HfZrO4 [P-421m], on the lattice of HfTiO4
functional: hybrid DFT (HSE06)
computed smallest valence-to-conduction band gap at the same k-point: 5.709 eV

TaNiSi [P-6m2]
functional: WC
DOS near E_F (about ±0.2 eV): 0.519 states/eV per atom
Fermi velocity averaged over the Fermi surface: 2.552 10⁵ m/s

Be2 Cd2 Hg1 S6 Zn1 [No. 8], under +2.25% shear between [100] and [010]
functional: DFT (r2SCAN)
computed smallest valence-to-conduction band gap at the same k-point: 1.752 eV

Al1 As1 B2 P2 [No. 119], under biaxial strain of +2% in the (001) plane
functional: DFT (PBEsol)
atomic volume: 15.4 Å3/atom

SnGe [F-43m]
functional: PET-OMAD-S (machine-learned potential)
atomic volume: 28.5 Å3/atom

Al3 Cu2 Ni1 [No. 123]
functional: optB88-vdW
atomic volume: 12.9 Å3/atom

Ba1 Cd2 P2 [No. 139]
functional: DFT (r2SCAN)
remark: without LO-TO splitting
top zone-centre optical mode: 266 cm^-1
measured: Ba1 Cd2 P2 (P-3m1): highest zone-centre phonon = 262 cm⁻¹ (powder, Raman)

SrZn5 [F-43m]
functional: WC
remark: doubtful
DOS near E_F (about ±0.2 eV): 0.448 states/eV per atom

B1 Nb1 W1 [No. 63]
functional: DFT (PBEsol)
speed of sound (shear waves, polycrystal): 3.809 km s⁻¹
elastic-constant Debye temperature T_D: 539.3 K

Br6 In1 Se1 Tl1 [No. 82]
functional: DFT (LDA)
hole effective mass (harmonic mean over directions): 1.195 m_e
Hill-averaged shear modulus G_H: 6.97 GPa
Young's modulus (Voigt–Reuss–Hill average): 19.25 GPa
highest phonon frequency at q = 0 for the cell used in the calculation: 221.4 cm^-1
ν (Hill average): 0.381
longitudinal wave speed c_L in a polycrystal: 2.516 km s⁻¹

NiAs-type ScTe [No. 194], [1-100] axis strained by +2%, remaining dimensions unchanged
functional: hybrid DFT (HSE06)
DOS near E_F (about ±0.2 eV): 0.523 states/eV per atom
energy relative to the unstrained structure: 3.015 meV/atom
uniaxial stress σ (positive in tension): 1.923 GPa

Cu2 Ga1 Zr1 [No. 225], uniaxially strained by -2.25% along [111]
functional: SevenNet-0 (machine-learned potential)
remark: without LO-TO splitting
top zone-centre optical mode: 189 cm^-1